Simulation summary

Within SevenNet-l3i5 (machine-learned potential), fluorite-type SnO2 is found to have an average volume per atom of 11.3 Å3/atom. Experimentally, SnO2 (P42/mnm) has a volume of 11.97 Å³/atom (diffraction). Within r²SCAN, TiNb2Mn (space group Immm) is found to have a lowest optical phonon frequency at Γ (imaginary shown as negative) of 169.9 cm⁻¹. Hg2GeSiAs4 (space group I-4) was studied in rev-vdW-DF2, where its lowest optical phonon frequency at Γ (imaginary shown as negative) equals 13.23 cm⁻¹. Within HSE, KCN (space group Pmmn) (+2.25% shear deformation between [001] and [100]) is found to have a calculated minimum direct energy gap of 7.131 eV.